Computed values

crystal  space group  method  volume [Å³/atom]  experiment
Ge4Rh  P3_121, no. 152  r2SCAN meta-GGA  17.5  -
B2MgO6Pb2  C2/m, no. 12  r2SCAN meta-GGA  11.8  -
Tm-124 (Ba2Cu4O8Tm)  -  r2SCAN meta-GGA  13.3  -
Ga3Ni5  Pbam, no. 55  r2SCAN meta-GGA  11.5  Ga3Ni5 (Cmmm): volume = 11.92 Å³/atom (diffraction)
Au2Rb2Te4U  C2/m, no. 12  r²SCAN+rVV10  34.1  -
Ag2F6K2Pb  C2/m, no. 12  r2SCAN meta-GGA  18.5  -
Cl3GaIn  P2_1/c, no. 14  r²SCAN+rVV10  28.9  -
BiO6Rb3Sr2  C2/m, no. 12  r2SCAN meta-GGA  18.4  -
CoHf3Te2Ti3  P-62m, no. 189  r2SCAN meta-GGA  19.0  -
Br8CaCeNa2  P2/m, no. 10  r²SCAN+rVV10  32.2  -
Cu5NbPd6  Cmmm, no. 65  r2SCAN meta-GGA  13.7  -
O6PrScTe  P-31c, no. 163  r2SCAN meta-GGA  13.9  -
BaO6RhSb  P312, no. 149  r2SCAN meta-GGA  15.4  -
MnO8P2Yb  P-1, no. 2  r²SCAN+U  11.8  -
Ag8In3Sr3  Immm, no. 71  r2SCAN meta-GGA  24.0  -
Ba6Cl2STe3  C2/m, no. 12  r²SCAN+rVV10  37.1  -
BaGePd4  C2/m, no. 12  r2SCAN meta-GGA  19.9  -
D019 Co3Ti  P6_3/mmc, no. 194  r2SCAN meta-GGA  11.6  Co3Ti (Pm-3m): volume = 11.38 Å³/atom (diffraction)
CuGd2O12Se4  P2_1/c, no. 14  r2SCAN meta-GGA  14.7  volume = 14.70 Å³/atom (diffraction)
I7Na2RbSn2  Imm2, no. 44  r²SCAN+rVV10  40.4  -
SSbY3  Cmcm, no. 63  r²SCAN+rVV10  25.6  -
BiOSbSe2  P4/nmm, no. 129  r²SCAN+rVV10  22.9  -
iridium disulfide  C2/m, no. 12  r2SCAN meta-GGA  16.6  IrS2 (Pnma): volume = 16.54 Å³/atom (diffraction)
NbO6Pu  R-3, no. 148  r²SCAN+U  14.3  -
K2Rb3S6U  C2/m, no. 12  r²SCAN+rVV10  30.7  -
potassium ferricyanide  P2_1/c, no. 14  r2SCAN meta-GGA  18.2  K3Fe(CN)6 (Pbcn): volume = 18.28 Å³/atom (diffraction)
C8H8N2  P2_12_12_1, no. 19  r²SCAN+rVV10  8.9  -
NiSeSi  Pca2_1, no. 29  r2SCAN meta-GGA  15.4  -
Sr2Rh2Zn15  R-3m  r2SCAN meta-GGA  16.3  -
Pd3PtSb  C2/m, no. 12  r2SCAN meta-GGA  16.4  -
H4MnRh3  Pm-3m, no. 221  r2SCAN meta-GGA  8.1  -
CdCr4CuO8  I-4m2, no. 119  r²SCAN+U  10.8  -